Calculated properties

GGA-PBE predicts that WC-type niobium(III) nitride (P$\bar{6}$m2, No. 187) ((0001)-plane biaxial strain: +0.5%) has a mean atomic volume of 11.0 A^3/atom. Experimentally, unstrained NbN (P-6m2) has a volume of 10.44 Å³/atom (diffraction).

GGA-PBEsol predicts that ordered Ga$_{0.75}$Al$_{0.25}$As$_{0.25}$Sb$_{0.75}$ (R3m, No. 160) (+3% biaxial (0001) strain at constant perpendicular cell length) has a mean distance to the closest neighbouring atom of 2.619 Å, a shortest bond length from Ga to its first coordination sphere of 2.491 Å and a maximum first-shell Ga–neighbour separation r$_{max}$ of 2.679 Å.

GGA-PBE gives YbReMnSb2 (P3m1) (remark: 4f moments left out) an electronic density of states near the Fermi level (within about 0.2 eV) of 0.496 states/eV per atom, a degree of spin polarisation around E$_{F}$ of 49.13 % and a largest local spin magnetic moment μ$_{spin}$ of 2.592 Bohr magnetons.

SevenNet-0 (machine-learned potential) gives LiRuSc2 (Fm-3m) (remark: without LO-TO splitting) a highest optical phonon frequency at Γ of 341 cm-1.

GGA-PBEsol predicts that Co$_{9}$PtNi$_{2}$ (P4/mmm, No. 123) (+4.5% biaxial (001) strain at constant perpendicular cell length) has an electronic density of states near the Fermi level (within about 0.4 eV) of 1.196 states/eV per atom, a degree of spin polarisation around E$_{F}$ of -70.88 %, a largest local spin magnetic moment μ$_{spin}$ of 1.736 Bohr magnetons and an avg. in-plane stress (+ = tension) of 18.32 GPa.

GGA-PBE gives ordered Hf$_{0.5}$Zr$_{0.5}$Si$_{0.75}$Ge$_{0.25}$ (Pm, No. 6) an electronic density of states near the Fermi level (within about 0.2 eV) of 0.263 states/eV per atom.

SevenNet-0 (machine-learned potential) predicts that Mg$_{3}$Hf$_{2}$O$_{7}$ (Cmc2$_{1}$, No. 36) (remark: without LO-TO splitting) has a highest optical phonon frequency at Γ of 718 cm-1.

EAM (force field) predicts that CoAgCu$_{2}$ (P2, No. 3) has a B$_{0}$ of 126 GPa.